Simulation summary

| formula | space group | case | method | result | experimental value |
|---|---|---|---|---|---|
| GaN | - | (10-10) film, about 8 Å thick, with In for the outermost Ga | SCAN | ionization potential (IP) 4.97 eV | - |
| 2H-CuGaO2 | P63/mmc | (10-10) surface, 7.6 Å film | B3LYP+D4 | computed lowest direct bandgap 3.252 eV | bulk CuGaO2 (Pna21): band gap 1.47 eV (powder, diffuse reflectance absorption edge) |